Calculated properties

Compound & Space group & Theory & Remark & Result & observed \\
\hline
Zr7P4 & C2/m & optB88-vdW//rev-vdW-DF2 & not checked against measurements & formation energy per atom (from solid Zr and black phosphorus) -1.20 eV per atom & - \\
V$_4$Zn$_5$ & I4/mmm, tetragonal & rev-vdW-DF2 & not checked against measurements & formation energy per atom -0.05 eV per atom & - \\
NiH & Fm$\bar{3}$m, cubic & r²SCAN+rVV10//rev-vdW-DF2 & not checked against measurements & formation energy per atom -0.03 eV per atom & formation enthalpy -4.4 kJ/mol \\
NbN & P-6m2 & r2SCAN meta-GGA & - & formation energy per atom -1.33 eV per atom & NbN (phase not stated): formation enthalpy -235.1 kJ/mol (298 K) \\
CuAl$_2$ & I4/mcm, tetragonal & r²SCAN+rVV10 on rescaled r²SCAN geometries & - & formation energy per atom -0.15 eV per atom & formation enthalpy -9.75 kcal/mol (298 K) \\
IrF6 & Pnma & r²SCAN+rVV10//rev-vdW-DF2 & not checked against measurements; open d shells are described poorly without a U & formation energy per atom -1.65 eV per atom & formation enthalpy -580 kJ/mol (orthorhombic) \\
Ni$_5$P$_2$ & P6$_3$cm, hexagonal & RPBE//rev-vdW-DF2 & not checked against measurements; has imaginary modes & formation energy per atom (from solid Ni and black phosphorus) -0.44 eV per atom & - \\
D023 HfAl$_3$ & - & optB88-vdW//rev-vdW-DF2 & - & formation energy per atom -0.40 eV per atom & formation enthalpy -148 kJ/mol (give or take 0.021, at 300 K, by direct drop calorimetry) \\